Calculated properties

We ran r²SCAN on Tm3CuSiS7 in P6_3 and found that its volume per atom is 19.4 Å³/atom.
When ZnBeSe2 in Pmc2_1 is calculated with r²SCAN, the volume per atom is 19.9 Å³/atom.
When EuAg4In8 in I4/mmm is calculated with r²SCAN, the volume per atom is 22.7 Å³/atom.
When Y3Pd7 in C2/m is calculated with r²SCAN, the volume per atom is 18.0 Å³/atom.
When RaHfSe3 in C2/m is calculated with r2SCAN+rVV10, the volume per atom is 29.1 Å³/atom.
When CuAgZn4 in P4/mmm is calculated with r²SCAN, the volume per atom is 14.0 Å³/atom.
We ran r²SCAN on YCu2Au4 in I4/mmm and found that its volume per atom is 17.6 Å³/atom.
We ran r²SCAN on CrMn4Co10Si5 in R-3m and found that its volume per atom is 10.9 Å³/atom.
As measured, C2H8FN4O4P (Cc) has a volume of 9.40 Å³/atom (120 K, diffraction). We ran r2SCAN+rVV10 on C2H8FN4O4P in Cc and found that its volume per atom is 9.0 Å³/atom.
When L11 NiCu in R-3m is calculated with r²SCAN, the volume per atom is 10.9 Å³/atom.
When ThSn2 (Cmcm) is measured, the volume is 27.79 Å³/atom (diffraction). When ThSn2 in Cmcm is calculated with r²SCAN, the volume per atom is 28.6 Å³/atom.
We ran r²SCAN on CrFe3Pd6 in P21/m and found that its volume per atom is 14.3 Å³/atom.
We ran r2SCAN+rVV10 on Na4UZr3Te8 in R-3m and found that its volume per atom is 28.7 Å³/atom.
We ran r2SCAN+rVV10 on C12H10Br2N2Zn in P-1 and found that its volume per atom is 11.7 Å³/atom.
When ScFeZn11 in C2/m is calculated with r²SCAN, the volume per atom is 14.6 Å³/atom.
When Pb3P2S8 in P213 is calculated with r2SCAN+rVV10, the volume per atom is 25.1 Å³/atom.
When Y8Sn3GeTe4 in R-3m is calculated with r2SCAN+rVV10, the volume per atom is 29.2 Å³/atom.
We ran r²SCAN on Y2MgIr3Ga4 in P-4m2 and found that its volume per atom is 18.3 Å³/atom.
We ran r2SCAN+rVV10 on H5Se in Cm and found that its volume per atom is 12.4 Å³/atom.
When Zr2RuRh in P4/mmm is calculated with r²SCAN, the volume per atom is 17.5 Å³/atom.
When CaCu3Ga2Ru2O12 in C2/m is calculated with r2SCAN+U, the volume per atom is 10.1 Å³/atom.
When NbCoNi6 in C2/m is calculated with r²SCAN, the volume per atom is 11.4 Å³/atom.
We ran r2SCAN+rVV10 on La3PTe2 in C2/m and found that its volume per atom is 31.6 Å³/atom.
When Ti4MoIn3 in P4/mmm is calculated with r²SCAN, the volume per atom is 18.3 Å³/atom.
When Y4Ge2C in Cmce is calculated with r²SCAN, the volume per atom is 23.9 Å³/atom.
We ran r²SCAN on CrU2Se6 in P2_1/c and found that its volume per atom is 23.6 Å³/atom.
When Sc3NiPd2 in P4/mmm is calculated with r²SCAN, the volume per atom is 17.1 Å³/atom.
When Yb2LuBiO6 in P2_1/c is calculated with r²SCAN, the volume per atom is 14.2 Å³/atom.
We ran r²SCAN on V4CrFe in P4/mmm and found that its volume per atom is 12.6 Å³/atom.
When Sr3Pd3Cu in C2/m is calculated with r²SCAN, the volume per atom is 24.7 Å³/atom.
We ran r²SCAN on LaPd2Zn5 in Immm and found that its volume per atom is 17.9 Å³/atom.
We ran r²SCAN on Ni15InAl4 in P4/mmm and found that its volume per atom is 11.3 Å³/atom.